Relaxed structures from a DFT study of Au on Zr's site in Pb2ZrTiO6 (R3m)

They can include metastable forms and reference structures, such as a clean host or a free molecule. Learned potentials proposed many of the starting structures, and made any amorphous part.

A periodic cell (AuO36Pb12Ti6Zr5, charge -1), relaxed in r2SCAN with forces of up to 0.14 eV/Å left:
60
Lattice="5.7339 -6.621 -4.7477 -2.867 8.2762 -4.7477 5.7339 6.621 4.7477" pbc="T T T"
O 2.929 0.169 -7.52
O 4.211 2.915 -7.042
Ti 2.849 1.56 -6.288
O 5.788 -1.709 -5.253
Pb 5.814 3.02 -5.255
O 4.24 5.838 -5.254
O 2.585 3.376 -5.199
O 4.254 0.953 -5.124
O 1.358 5.952 -5.102
O 7.093 5.96 -5.043
Pb 0.19 3.107 -4.917
Au -0.46 9.308 -3.963
Zr 5.713 -0.112 -3.94
Zr 2.913 4.907 -3.874
O 1.232 8.993 -2.873
O 4.309 -0.862 -2.753
O 7.312 -0.754 -2.794
O 1.597 -0.701 -2.784
O 5.848 1.719 -2.775
O 4.488 4.209 -2.804
O 2.821 6.693 -2.768
O 4.085 9.105 -2.776
O 7.252 9.16 -2.826
Pb 2.846 1.407 -2.702
O 1.403 4.168 -2.694
O 7.238 4.302 -2.669
Pb 5.868 6.293 -2.651
Pb 5.641 -3.549 -2.561
Pb 8.511 1.355 -2.587
Pb 0.142 6.277 -2.614
Ti 2.828 -1.76 -1.613
Ti 5.748 3.211 -1.631
Ti 8.506 -1.723 -1.526
Ti -0.104 3.189 -1.54
Ti 2.929 8.113 -1.48
O 3.227 0.196 -0.804
O 2.713 9.937 -0.571
O 8.611 0.07 -0.505
O 9.973 2.543 -0.525
O 7.212 2.625 -0.451
O 4.439 2.688 -0.476
Pb 8.444 4.69 -0.456
O 5.852 5.024 -0.508
O 1.386 7.525 -0.506
O 7.129 7.572 -0.492
O 1.305 2.372 -0.411
O 4.237 7.496 -0.392
O 4.296 12.643 -0.446
Pb 5.487 -0.188 -0.261
Pb 2.743 4.378 -0.204
Zr 2.933 11.506 0.702
Zr 5.724 6.521 0.838
Zr 8.486 1.568 0.899
Pb 5.296 2.879 1.808
O 5.805 8.418 1.873
O 4.41 10.799 1.946
O 8.626 3.386 1.998
O 2.996 3.532 2.019
O 4.342 5.896 2.147
Pb 5.429 6.376 4.374

A periodic cell (AuO36Pb12Ti6Zr5, charge -1), relaxed in r2SCAN with forces of up to 0.20 eV/Å left:
60
Lattice="5.7339 -6.621 -4.7477 -2.867 8.2762 -4.7477 5.7339 6.621 4.7477" pbc="T T T"
O 4.055 2.135 -7.463
Ti 2.859 1.673 -6.173
O 4.336 5.744 -5.299
O 7.168 5.832 -5.33
O 1.472 5.889 -5.282
O 5.631 -1.698 -5.223
O 2.677 3.325 -5.235
O 4.167 0.79 -5.125
Pb 5.848 3.356 -4.887
Pb 3.004 -1.568 -4.811
Pb 0.176 3.25 -4.807
Pb 5.695 -6.534 -4.706
Zr 5.806 0.037 -3.896
Zr 2.885 5.032 -3.854
Zr 8.682 4.973 -3.925
O 5.902 1.809 -2.988
O 6.987 4.218 -3
O 1.322 9.027 -2.955
O 7.267 -0.973 -2.877
O 1.287 4.144 -2.874
O 3.047 -3.183 -2.822
O 4.306 -0.806 -2.762
O 4.284 4.024 -2.835
O 8.377 6.602 -2.765
O 2.809 6.778 -2.832
O 7.126 8.999 -2.826
O 4.101 9.177 -2.842
Pb 0.054 6.947 -2.571
Pb 8.83 1.743 -2.47
Pb 3.113 1.814 -2.476
Pb 5.961 6.592 -2.506
Pb 5.635 -3.168 -2.438
Ti 5.906 3.373 -1.559
Ti 2.824 -1.621 -1.489
Ti 8.575 -1.566 -1.455
Ti 0.036 3.368 -1.493
Ti 2.95 8.239 -1.476
O 4.672 2.309 -0.76
O 1.563 2.658 -0.58
O 7.398 2.664 -0.625
O 5.711 4.989 -0.556
O 1.376 7.456 -0.636
O 2.678 9.943 -0.581
O 2.811 0.018 -0.491
O 8.574 0 -0.505
O 10.186 2.348 -0.489
O 7.031 7.468 -0.524
O 4.365 12.419 -0.472
O 4.217 7.51 -0.434
Pb 5.569 0.096 -0.104
Pb 2.916 4.931 -0.034
Au 2.794 1.705 0.715
Zr 8.548 1.705 0.904
Zr 5.793 6.584 0.918
O 3.072 3.371 1.778
O 7.299 5.712 1.913
O 4.215 5.751 1.917
O 5.725 8.363 1.903
O 4.242 10.593 2.003
Pb 5.455 3.235 2.213

A periodic cell (AuO36Pb12Ti6Zr5, charge -1), relaxed in r2SCAN with forces of up to 0.20 eV/Å left:
60
Lattice="5.7339 -6.621 -4.7477 -2.867 8.2762 -4.7477 5.7339 6.621 4.7477" pbc="T T T"
O 3.775 2.746 -7.783
O 3.016 0.105 -7.588
Ti 2.835 1.644 -6.224
O 5.563 -1.638 -5.334
O 4.296 0.939 -5.301
O 2.73 3.322 -5.31
O 4.32 5.746 -5.309
O 1.486 5.86 -5.313
O 7.157 5.847 -5.238
Pb 5.774 3.308 -4.775
Pb 2.877 -1.525 -4.741
Zr 5.805 -0.016 -3.909
Zr 2.893 4.957 -3.896
Zr 8.592 5.034 -3.925
Au -0.003 9.477 -3.379
O 1.946 9.279 -3.101
O 2.983 -3.178 -2.85
O 7.24 -1.069 -2.91
O 5.903 1.718 -2.888
O 4.393 4.069 -2.883
O 7.143 4.06 -2.881
O 1.239 4.239 -2.902
O 2.843 6.74 -2.907
O 7.102 8.869 -2.883
O 4.216 -0.722 -2.818
O 4.352 8.983 -2.767
Pb 5.786 -3.312 -2.504
Pb 8.538 1.873 -2.511
Pb 0.027 6.417 -2.492
Pb 5.712 6.81 -2.484
Pb 2.892 1.568 -2.229
Ti 2.857 -1.74 -1.468
Ti 8.582 -1.599 -1.459
Ti -0.044 3.281 -1.529
Ti 5.768 3.381 -1.52
Ti 2.906 8.226 -1.511
O 4.401 2.518 -0.666
O 1.407 2.619 -0.658
O 1.391 7.471 -0.659
O 8.525 -0.014 -0.562
O 7.227 2.529 -0.554
O 2.767 9.908 -0.577
O 10.087 2.368 -0.524
O 5.759 4.962 -0.513
O 7.168 7.398 -0.546
O 4.308 7.463 -0.525
O 4.419 12.301 -0.488
O 2.872 -0.087 -0.324
Pb 5.63 -0.012 -0.208
Pb 5.736 9.887 -0.061
Pb 2.898 4.474 -0.035
Zr 8.555 1.698 0.871
Zr 5.686 6.56 0.915
O 4.215 5.596 1.906
O 5.741 8.358 1.87
O 4.282 10.604 1.866
O 3.027 3.123 2.024
O 7.265 5.791 1.974
Pb 5.529 3.2 2.214
Pb 5.68 6.747 4.652

A periodic cell (AuO36Pb12Ti6Zr5, charge +3), relaxed in r2SCAN with forces of up to 0.22 eV/Å left:
60
Lattice="5.7339 -6.621 -4.7477 -2.867 8.2762 -4.7477 5.7339 6.621 4.7477" pbc="T T T"
O 4.413 2.086 -7.797
O 1.797 3.032 -7.603
Pb 2.867 4.936 -7.015
Ti 2.877 1.573 -6.184
O 3.15 3.331 -5.355
O 4.17 5.889 -5.408
O 5.956 -1.716 -5.31
O 1.369 5.541 -5.34
O 7.002 5.588 -5.285
O 4.205 0.677 -5.233
Pb 2.968 -1.704 -4.86
Pb 5.736 3.32 -4.922
Zr 5.86 -0.015 -3.86
Zr 8.57 5.013 -3.908
Zr 2.867 4.963 -3.822
O 7.927 -3.431 -2.99
O 4.622 -1.453 -2.903
O 1.441 3.885 -2.876
O 1.459 9.3 -2.932
O 1.746 -0.659 -2.82
O 7.446 -0.73 -2.837
O 5.582 1.678 -2.759
O 7.169 3.988 -2.769
O 4.475 4.223 -2.85
O 2.715 6.747 -2.85
O 8.319 6.802 -2.832
O 4.259 9.007 -2.749
Pb 2.84 1.669 -2.537
Pb 8.666 1.816 -2.526
Pb 0.087 6.753 -2.535
Pb 5.755 6.491 -2.441
Ti 2.784 -1.776 -1.516
Ti 5.773 3.298 -1.532
Ti -0.056 3.382 -1.548
Ti 8.614 -1.519 -1.434
Ti 2.964 8.21 -1.416
O 3.243 0.022 -0.58
O 1.317 2.131 -0.639
O 9.916 2.661 -0.557
O 1.356 7.564 -0.557
O 7.055 2.395 -0.47
O 5.863 4.985 -0.549
O 4.218 7.32 -0.458
O 7.109 7.647 -0.515
O 2.957 9.908 -0.482
O 8.761 -0.032 -0.396
O 4.133 2.708 -0.448
O 4.283 12.611 -0.429
Pb 5.665 0.039 -0.098
Pb 0.009 0.095 -0.125
Pb 2.882 4.881 -0.099
Pb 5.72 9.867 -0.067
Au 2.784 1.601 0.662
Zr 8.544 1.698 0.898
Zr 5.756 6.521 0.95
O 8.297 3.432 1.939
O 4.314 5.449 1.936
O 5.517 8.307 1.892
O 4.401 10.81 1.924
Pb 5.581 3.109 2.196

A periodic cell (AuO78Pb26Ti13Zr12, charge +3), relaxed in r2SCAN:
130
Lattice="11.4679 -3.3105 4.7477 8.6009 1.6552 -9.4954 2.867 8.2762 9.4954" pbc="T T T"
O 9.937 2.464 -7.566
Ti 8.578 1.63 -6.213
O 7.169 0.768 -5.308
O 10.032 0.852 -5.259
O 8.487 3.278 -5.312
O 12.977 0.691 -5.229
Pb 11.376 3.299 -4.784
Zr 11.44 -0.019 -3.851
Zr 17.211 0.033 -3.9
Zr 8.61 4.982 -3.906
O 12.917 -1.057 -2.872
O 18.656 -1.021 -2.885
O 15.666 -0.84 -2.866
O 5.82 1.736 -2.852
O 6.99 4.221 -2.902
O 12.714 4.16 -2.888
O 11.498 1.692 -2.792
O 17.316 1.708 -2.805
O 9.987 3.915 -2.829
Pb 8.629 1.66 -2.406
Pb 14.398 1.68 -2.416
Pb 11.514 6.742 -2.446
Ti 14.304 -1.641 -1.47
Ti 11.523 3.345 -1.544
Ti 17.195 3.317 -1.479
Ti 5.707 3.37 -1.537
O 8.547 -0.161 -0.623
O 14.253 -0.017 -0.56
O 4.426 2.331 -0.571
O 12.951 2.563 -0.569
O 18.723 2.559 -0.584
O 7.311 2.721 -0.634
O 11.341 4.975 -0.597
O 2.846 -0.028 -0.52
O 10.105 2.4 -0.463
O 15.833 2.363 -0.507
O 17.111 4.927 -0.499
O 12.922 7.397 -0.505
O 10.058 7.505 -0.524
Pb 8.63 5.115 -0.441
Pb 17.211 0.007 -0.064
Pb 5.882 0.141 -0.082
Pb 11.231 0.185 -0.033
Pb 14.384 4.979 -0.03
Pb 11.426 9.781 -0.024
Au 8.565 1.99 0.79
Zr 2.853 1.512 0.852
Zr 14.313 1.628 0.886
Zr 11.342 6.502 0.911
O 7.141 4.397 1.705
O 6.966 1.444 1.828
O 3.33 3.347 1.825
O 9.75 5.556 1.801
O 11.359 -1.473 1.892
O 5.935 -1.43 1.855
O 15.747 0.634 1.909
O 4.455 0.8 1.931
O 9.839 0.925 1.911
O 12.679 0.886 1.888
O 20.172 3.343 1.938
O 14.41 3.395 1.894
O 18.625 5.604 1.92
O 12.919 5.687 1.89
O 15.632 5.847 1.874
O 11.558 8.286 1.907
Pb 8.75 -1.35 2.222
Pb 17.254 3.402 2.207
O 7.003 5.748 2.238
Pb 14.088 8.076 2.246
Pb 14.554 -1.78 2.254
Pb 11.485 3.173 2.286
Pb 8.514 8.5 2.254
Pb 5.455 2.985 2.434
Ti 14.298 4.93 3.245
Ti 20.063 5.034 3.244
Ti 5.65 -0.133 3.311
Ti 11.59 -0.055 3.318
Ti 8.598 4.997 3.381
O 10.049 4.038 4.103
O 4.51 4.197 4.061
O 10.082 -0.868 4.196
O 7.235 -0.689 4.162
O 5.605 1.638 4.205
O 11.41 1.608 4.199
O 17.002 1.667 4.164
O 1.598 3.926 4.186
O 12.95 4.031 4.206
O 18.715 3.956 4.214
O 15.82 4.277 4.187
O 14.197 6.605 4.163
O 19.976 6.576 4.245
O 12.983 -0.747 4.272
O 7.329 3.946 4.331
O 8.595 6.546 4.294
Pb 8.619 1.689 4.64
Pb 14.42 1.585 4.674
Pb 11.496 6.551 4.722
Pb 17.203 6.608 4.73
Pb 5.661 6.68 4.717
Zr 17.094 3.352 5.546
Zr 11.496 3.212 5.625
Zr 8.639 8.255 5.634
Zr 5.777 3.319 5.67
O 9.866 2.503 6.625
O 15.565 2.584 6.596
O 11.461 4.974 6.57
O 17.336 5.023 6.628
O 10.072 7.272 6.647
O 12.819 7.299 6.619
O 12.921 2.188 6.683
O 7.136 2.274 6.717
O 5.739 5.065 6.665
O 4.305 7.37 6.69
O 7.018 7.521 6.653
Pb 11.376 -0.021 7.049
Pb 8.715 4.926 7.048
Pb 14.358 5.078 7.032
Ti 14.328 1.709 7.996
Ti 5.752 6.567 8.029
Ti 11.467 6.55 7.985
O 10.081 5.6 8.94
O 12.916 5.688 8.921
O 18.654 5.836 8.945
O 14.312 3.2 9.048
O 15.808 5.674 8.956
O 7.204 5.833 8.953
Pb 11.463 3.391 9.462
Zr 8.602 5.032 10.399
Zr 14.323 5.026 10.406
O 12.765 4.143 11.411

A periodic cell (AuO78Pb26Ti13Zr12, charge +3), relaxed in r2SCAN:
130
Lattice="11.4679 -3.3105 4.7477 8.6009 1.6552 -9.4954 2.867 8.2762 9.4954" pbc="T T T"
O 10.076 2.29 -7.58
Ti 8.61 1.652 -6.237
O 9.956 0.697 -5.275
O 15.683 0.751 -5.303
O 7.113 0.942 -5.297
O 12.852 1.058 -5.275
O 8.737 3.31 -5.315
Pb 11.404 3.356 -4.812
Zr 17.222 0.029 -3.895
Zr 11.496 0.036 -3.848
Zr 8.568 4.966 -3.849
O 15.778 -1.018 -2.873
O 13.071 -0.775 -2.856
O 18.786 -0.78 -2.866
O 5.534 1.757 -2.88
O 7.161 3.921 -2.857
O 10.185 4.218 -2.855
O 11.291 1.735 -2.773
O 17.05 1.756 -2.831
O 12.894 3.935 -2.816
Pb 8.611 1.651 -2.514
Pb 14.402 1.628 -2.422
Pb 11.416 6.667 -2.432
Ti 5.672 3.365 -1.552
Ti 14.321 -1.651 -1.469
Ti 11.491 3.329 -1.505
Ti 17.214 3.312 -1.485
O 8.929 0.087 -0.553
O 7.035 2.171 -0.631
O 4.181 2.645 -0.598
O 15.686 2.625 -0.551
O 11.585 4.974 -0.561
O 2.996 -0.001 -0.513
O 14.483 0.008 -0.543
O 12.791 2.402 -0.495
O 18.556 2.4 -0.518
O 9.826 2.741 -0.487
O 9.966 7.343 -0.542
O 12.839 7.551 -0.526
Pb 5.785 0.025 -0.168
Pb 8.586 4.951 -0.151
Pb 17.191 -0.006 -0.074
Pb 11.378 0.057 -0.066
Pb 14.351 4.964 -0.004
Pb 11.488 9.845 -0.031
Au 8.502 1.655 0.683
Zr 2.875 1.675 0.885
Zr 14.303 1.664 0.9
Zr 11.427 6.557 0.899
O 7.28 0.462 1.687
O 10.063 1.087 1.812
O 7.904 3.244 1.776
O 11.282 -1.506 1.87
O 5.49 -1.419 1.884
O 12.819 0.74 1.945
O 15.923 0.926 1.901
O 4.687 1.391 1.899
O 14.229 3.421 1.922
O 19.914 3.404 1.899
O 10.004 5.435 1.871
O 15.776 5.661 1.933
O 7.412 5.896 1.892
O 13.06 5.896 1.917
O 18.754 5.872 1.902
O 11.354 8.329 1.903
Pb 8.674 -1.524 2.203
Pb 11.407 3.175 2.248
Pb 14.428 -1.768 2.262
Pb 17.19 3.413 2.28
Pb 14.216 8.138 2.277
Pb 8.571 8.447 2.256
Pb 5.731 3.294 2.499
Ti 11.546 -0.062 3.297
Ti 5.731 -0.033 3.286
Ti 14.316 4.93 3.308
Ti 20.071 5.011 3.263
Ti 8.63 5.075 3.268
O 6.031 1.707 4.145
O 4.213 3.844 4.141
O 7.009 4.287 4.09
O 12.813 -0.966 4.228
O 9.955 -0.692 4.165
O 11.6 1.623 4.243
O 17.404 1.618 4.169
O 9.899 3.941 4.17
O 18.559 4.246 4.202
O 12.827 4.291 4.237
O 14.46 6.629 4.212
O 20.183 6.593 4.238
O 15.679 3.985 4.275
O 8.764 6.575 4.264
Pb 8.633 1.68 4.623
Pb 14.345 1.614 4.65
Pb 17.213 6.559 4.728
Pb 5.702 6.661 4.702
Pb 11.548 6.67 4.691
Zr 11.476 3.293 5.621
Zr 17.283 3.274 5.627
Zr 8.615 8.275 5.639
Zr 5.721 3.3 5.686
O 14.009 0.099 6.601
O 16.058 1.85 6.627
O 7.357 2.623 6.642
O 13.186 2.637 6.619
O 5.611 5.074 6.618
O 12.916 7.265 6.63
O 10.063 2.334 6.686
O 17.055 4.998 6.658
O 11.307 5.071 6.677
O 7.119 7.359 6.652
O 4.419 7.531 6.67
O 10.218 7.587 6.692
Pb 11.458 -0.043 7.022
Pb 14.334 5.046 7.02
Pb 8.547 4.886 7.069
Ti 11.451 6.546 7.948
Ti 14.269 1.64 7.986
Ti 5.718 6.617 8.022
O 14.562 3.256 8.919
O 7.097 5.683 8.939
O 12.854 5.693 8.925
O 18.595 5.698 8.928
O 12.856 0.944 8.953
O 8.737 3.348 8.966
O 15.739 5.885 8.963
O 10.006 5.99 9.004
Pb 11.389 3.305 9.478
Zr 8.584 5.038 10.412
Zr 14.321 4.98 10.374
O 12.887 3.965 11.39

A periodic cell (AuO78Pb26Ti13Zr12, charge -1), relaxed in r2SCAN with forces of up to 0.10 eV/Å left:
130
Lattice="11.4679 -3.3105 4.7477 8.6009 1.6552 -9.4954 2.867 8.2762 9.4954" pbc="T T T"
O 9.802 2.581 -7.65
Ti 8.638 1.686 -6.259
O 12.935 0.569 -5.356
O 7.23 0.737 -5.309
O 10.084 0.931 -5.318
O 15.807 0.908 -5.284
O 8.471 3.33 -5.335
Pb 11.581 3.337 -4.867
Zr 11.526 0.007 -3.884
Zr 17.211 0.037 -3.894
Zr 8.639 4.963 -3.867
O 11.837 1.811 -3.031
O 18.601 -1.033 -2.869
O 15.667 -0.83 -2.887
O 17.359 1.759 -2.858
O 10.104 3.997 -2.907
O 7.05 4.173 -2.866
O 12.772 4.337 -2.909
O 12.95 -0.982 -2.847
O 9.875 -0.643 -2.84
O 5.814 1.762 -2.841
Pb 14.386 1.683 -2.481
Pb 11.501 6.642 -2.463
Pb 8.699 1.694 -2.443
Ti 11.6 3.376 -1.579
Ti 14.35 -1.633 -1.491
Ti 5.733 3.328 -1.499
Ti 17.217 3.32 -1.495
O 10.368 2.262 -0.875
O 2.733 0.022 -0.58
O 14.3 0.005 -0.564
O 13.107 2.633 -0.625
O 18.727 2.608 -0.569
O 11.39 4.974 -0.555
O 17.111 4.979 -0.575
O 12.961 7.377 -0.573
O 10.101 7.555 -0.559
O 8.418 -0.005 -0.5
O 4.375 2.386 -0.526
O 15.912 2.375 -0.521
O 7.261 2.614 -0.515
Pb 11.38 0.094 -0.083
Pb 5.793 0.022 0.012
Pb 17.241 0.055 -0.043
Pb 8.637 4.878 -0.042
Pb 14.355 4.961 -0.021
Au 8.592 1.636 0.738
Zr 2.853 1.66 0.895
Zr 14.341 1.659 0.879
Zr 11.478 6.609 0.887
O 9.99 0.656 1.787
O 8.852 3.326 1.776
O 11.527 -1.542 1.916
O 15.806 0.691 1.926
O 12.73 0.903 1.854
O 2.974 3.422 1.888
O 14.505 3.41 1.86
O 20.21 3.408 1.876
O 7.221 5.569 1.871
O 12.944 5.644 1.885
O 18.664 5.616 1.876
O 9.906 5.8 1.891
O 15.656 5.855 1.902
O 11.562 8.373 1.874
O 4.096 0.574 1.987
O 6.643 0.944 1.991
Pb 5.876 3.229 2.24
Pb 11.313 3.264 2.233
Pb 14.428 -1.706 2.3
Pb 8.692 -1.548 2.266
Pb 17.206 3.358 2.303
Pb 14.42 8.285 2.266
Pb 8.645 8.449 2.267
Ti 11.527 0.002 3.245
Ti 20.09 4.979 3.249
Ti 5.732 0 3.287
Ti 8.618 5.043 3.265
Ti 14.323 4.959 3.258
O 7.271 3.956 4.126
O 10.078 -0.876 4.172
O 12.938 -0.691 4.19
O 17.128 1.648 4.194
O 11.317 1.673 4.155
O 12.987 4.014 4.187
O 18.7 4.069 4.191
O 10.095 4.225 4.16
O 15.836 4.207 4.176
O 4.372 4.281 4.186
O 8.486 6.575 4.245
O 14.184 6.563 4.247
O 20.002 6.624 4.172
O 5.493 1.604 4.313
Pb 8.7 1.685 4.668
Pb 14.362 1.706 4.71
Pb 17.229 6.616 4.689
Pb 5.708 6.694 4.701
Pb 11.53 6.711 4.7
Zr 5.796 3.347 5.598
Zr 17.251 3.309 5.628
Zr 11.495 3.358 5.599
Zr 8.631 8.309 5.63
O 7.2 2.334 6.646
O 12.928 2.354 6.602
O 9.912 2.561 6.601
O 15.619 2.575 6.602
O 17.304 5.04 6.644
O 5.914 5.107 6.604
O 11.63 5.116 6.622
O 4.319 7.309 6.61
O 10.056 7.306 6.642
O 7.002 7.583 6.62
Pb 11.498 0.075 7.047
Pb 14.406 4.937 7.038
Pb 8.612 4.982 7.058
Ti 14.384 1.661 7.995
Ti 5.745 6.626 7.997
Ti 11.474 6.617 7.984
O 12.957 0.796 8.924
O 14.248 3.346 8.907
O 10.102 5.701 8.915
O 7.227 5.901 8.919
O 12.962 5.933 8.928
O 18.714 5.881 8.917
O 15.863 5.704 8.956
Pb 11.5 3.277 9.453
Zr 8.631 4.966 10.379
Zr 14.332 5.008 10.366
O 12.766 4.199 11.358
O 8.71 6.706 11.365
Pb 14.315 4.929 14.187

A periodic cell (AuO78Pb26Ti13Zr12, charge +1), relaxed in r2SCAN:
130
Lattice="11.4679 -3.3105 4.7477 8.6009 1.6552 -9.4954 2.867 8.2762 9.4954" pbc="T T T"
O 9.927 2.508 -7.635
Ti 8.607 1.689 -6.282
O 7.19 0.787 -5.359
O 12.937 0.797 -5.294
O 10.045 0.877 -5.336
O 8.555 3.32 -5.345
Pb 11.41 3.308 -4.826
Zr 11.47 -0.014 -3.882
Zr 17.209 0.047 -3.947
Zr 8.579 4.983 -3.892
O 18.666 -0.953 -2.913
O 12.964 -0.92 -2.877
O 15.682 -0.832 -2.918
O 5.76 1.781 -2.895
O 11.497 1.765 -2.915
O 17.217 1.77 -2.892
O 10.077 4.038 -2.908
O 12.781 4.139 -2.879
O 7.018 4.164 -2.909
Pb 8.625 1.634 -2.569
Pb 14.406 1.664 -2.462
Pb 11.407 6.72 -2.486
Ti 5.683 3.377 -1.571
Ti 11.527 3.353 -1.581
Ti 14.311 -1.629 -1.519
Ti 17.197 3.34 -1.538
O 2.783 0.021 -0.584
O 14.312 0.017 -0.584
O 8.425 0.077 -0.634
O 4.34 2.437 -0.599
O 10.06 2.354 -0.636
O 15.79 2.446 -0.582
O 12.917 2.519 -0.605
O 18.657 2.545 -0.607
O 7.255 2.62 -0.612
O 11.385 4.95 -0.589
O 17.143 4.993 -0.596
O 12.912 7.416 -0.604
O 10.061 7.523 -0.592
Pb 5.811 0.032 -0.115
Pb 11.421 0.061 -0.11
Pb 17.165 0.067 -0.091
Pb 8.595 4.927 -0.114
Pb 14.372 5.015 -0.052
Au 8.595 1.681 0.604
Zr 11.423 6.6 0.838
Zr 2.906 1.652 0.884
Zr 14.294 1.69 0.864
O 9.949 0.729 1.689
O 7.11 0.985 1.708
O 8.76 3.32 1.706
O 5.842 -1.479 1.844
O 12.717 0.867 1.839
O 2.93 3.437 1.849
O 7.237 5.635 1.842
O 18.672 5.678 1.843
O 12.992 5.789 1.844
O 15.682 5.826 1.85
O 11.571 8.37 1.837
O 11.472 -1.5 1.865
O 15.792 0.744 1.882
O 4.43 0.798 1.878
O 14.399 3.444 1.852
O 20.134 3.415 1.851
O 9.916 5.742 1.868
Pb 8.636 -1.417 2.205
Pb 5.886 3.171 2.215
Pb 11.249 3.256 2.213
Pb 14.184 8.144 2.245
Pb 8.575 8.489 2.236
Pb 14.437 -1.733 2.27
Pb 17.201 3.43 2.268
Ti 14.303 4.943 3.234
Ti 20.063 5.028 3.221
Ti 5.65 -0.047 3.26
Ti 11.561 -0.015 3.254
Ti 8.569 5.076 3.251
O 10.052 -0.812 4.125
O 7.214 -0.723 4.118
O 5.714 1.666 4.142
O 11.369 1.681 4.117
O 7.208 4.062 4.127
O 10.03 4.186 4.128
O 12.93 -0.741 4.2
O 17.126 1.674 4.16
O 12.928 4.135 4.186
O 18.641 4.131 4.155
O 4.298 4.221 4.192
O 15.794 4.214 4.162
O 8.516 6.621 4.198
O 14.262 6.645 4.151
O 20.01 6.63 4.166
Pb 8.574 1.681 4.626
Pb 14.344 1.689 4.709
Pb 17.212 6.568 4.688
Pb 5.67 6.659 4.694
Pb 11.47 6.668 4.659
Zr 5.724 3.328 5.566
Zr 11.441 3.318 5.56
Zr 17.232 3.298 5.603
Zr 8.598 8.312 5.591
O 7.209 2.42 6.608
O 12.914 2.389 6.579
O 9.906 2.496 6.595
O 15.612 2.571 6.598
O 5.83 5.091 6.577
O 11.511 5.085 6.616
O 17.254 5.063 6.598
O 4.314 7.353 6.594
O 10.079 7.38 6.585
O 7.004 7.545 6.599
O 12.748 7.502 6.603
Pb 11.484 0.076 7.025
Pb 8.526 4.937 7.022
Pb 14.394 4.872 7.006
Ti 11.455 6.552 7.908
Ti 14.353 1.644 7.972
Ti 5.717 6.63 7.977
O 12.913 0.798 8.891
O 14.261 3.341 8.892
O 15.81 5.747 8.92
O 7.172 5.845 8.898
O 10.039 5.787 8.89
O 12.899 5.896 8.919
O 18.677 5.874 8.876
Pb 11.471 3.302 9.433
Zr 14.302 5.02 10.347
Zr 8.618 5.022 10.356
O 12.793 4.125 11.342
Pb 14.356 4.947 14.179

A periodic cell (AuO78Pb26Ti13Zr12, charge -3), relaxed in r2SCAN:
130
Lattice="11.4679 -3.3105 4.7477 8.6009 1.6552 -9.4954 2.867 8.2762 9.4954" pbc="T T T"
O 9.835 2.557 -7.597
Ti 8.583 1.665 -6.237
O 7.191 0.732 -5.333
O 12.902 0.673 -5.331
O 10.062 0.892 -5.333
O 15.751 0.894 -5.292
O 8.497 3.315 -5.302
Pb 11.498 3.346 -4.777
Zr 11.45 0.004 -3.879
Zr 17.187 -0.01 -3.876
Zr 8.595 4.959 -3.847
O 12.923 -0.958 -2.869
O 18.646 -0.948 -2.86
O 15.606 -0.77 -2.868
O 5.8 1.76 -2.86
O 11.625 1.771 -2.889
O 10.104 4.07 -2.869
O 7.018 4.205 -2.866
O 17.281 1.743 -2.84
O 12.765 4.243 -2.849
Pb 14.36 1.621 -2.431
Pb 11.477 6.679 -2.428
Pb 8.549 1.635 -2.206
Ti 14.338 -1.644 -1.479
Ti 5.685 3.33 -1.518
Ti 17.194 3.315 -1.462
Ti 11.513 3.359 -1.521
O 8.653 -0.097 -0.658
O 2.745 0.002 -0.561
O 14.282 0.017 -0.575
O 10.127 2.494 -0.647
O 7.14 2.639 -0.612
O 12.934 7.397 -0.574
O 4.312 2.39 -0.548
O 15.825 2.409 -0.547
O 12.946 2.557 -0.535
O 18.678 2.557 -0.547
O 11.391 4.979 -0.512
O 17.11 4.963 -0.527
O 10.091 7.549 -0.543
Pb 11.104 0.154 -0.193
Pb 8.618 4.482 -0.073
Pb 17.182 0.011 -0.039
Pb 5.759 0.134 -0.015
Pb 14.355 4.968 0.008
Zr 14.277 1.636 0.894
Zr 2.828 1.653 0.909
Zr 11.448 6.594 0.906
O 15.827 0.707 1.835
O 10.462 0.941 1.819
Au 8.474 1.063 1.846
O 11.578 8.413 1.842
O 5.943 -1.521 1.857
O 11.488 -1.545 1.918
O 4.124 0.51 1.926
O 6.498 1.135 1.887
O 2.994 3.391 1.907
O 14.495 3.416 1.868
O 20.154 3.419 1.892
O 7.185 5.652 1.917
O 12.978 5.699 1.888
O 18.706 5.704 1.873
O 15.677 5.841 1.903
O 8.904 3.585 1.958
O 12.949 0.786 2.064
O 9.943 6.014 2.062
Pb 11.254 3.15 2.205
Pb 8.522 -1.79 2.291
Pb 14.306 -1.628 2.314
Pb 17.132 3.323 2.302
Pb 5.748 3.413 2.271
Pb 8.644 8.169 2.307
Pb 14.29 8.299 2.279
Ti 5.666 -0.001 3.299
Ti 11.487 -0.037 3.266
Ti 8.621 4.949 3.257
Ti 20.066 4.915 3.271
Ti 14.302 4.958 3.27
O 10.02 -0.842 4.18
O 12.904 -0.806 4.239
O 11.334 1.651 4.228
O 17.049 1.678 4.176
O 7.205 4.012 4.182
O 12.995 4.046 4.242
O 18.65 4.105 4.18
O 4.329 4.218 4.21
O 15.815 4.216 4.184
O 14.247 6.592 4.207
O 19.995 6.607 4.199
O 8.426 6.66 4.219
O 5.521 1.594 4.313
O 10.063 4.268 4.295
Pb 14.348 1.696 4.716
Pb 11.468 6.59 4.692
Pb 17.171 6.601 4.726
Pb 22.912 6.591 4.713
Pb 5.752 6.656 4.711
Pb 8.641 1.649 4.775
Zr 5.752 3.324 5.629
Zr 11.482 3.291 5.612
Zr 17.246 3.306 5.624
Zr 8.598 8.274 5.631
O 12.944 2.323 6.637
O 15.637 2.529 6.618
O 11.599 5.041 6.607
O 5.847 5.089 6.62
O 17.285 5.066 6.627
O 4.333 7.331 6.621
O 10.059 7.275 6.613
O 12.803 7.416 6.601
O 7.02 7.514 6.646
O 7.202 2.384 6.68
O 9.922 2.53 6.684
Pb 14.367 4.986 7.037
Pb 11.451 0.006 7.08
Pb 8.602 4.948 7.059
Ti 14.335 1.672 8.011
Ti 5.734 6.636 8.007
Ti 11.463 6.553 7.96
O 12.932 0.767 8.931
O 14.258 3.304 8.938
O 10.075 5.67 8.905
O 15.818 5.706 8.931
O 12.95 5.81 8.92
O 7.2 5.868 8.945
O 18.65 5.891 8.963
Pb 11.486 3.309 9.472
Zr 8.602 4.995 10.377
Zr 14.335 5.014 10.373
O 12.807 4.128 11.371
